ZnGaSiN<sub>3</sub> (Cc, #9); DFT (PBEsol); hole mass (harmonic mean over directions) 0.899 m_e; median energy of the optical transitions 8.141 eV
C<sub>24</sub>H<sub>16</sub> (P2<sub>1</sub>, #4); r²SCAN+D3(BJ) (remark: doubtful: the cell isn't fully relaxed); volume 9.0 Å³/atom; vs experiment: volume 9.31 Å³/atom (293 K, diffraction)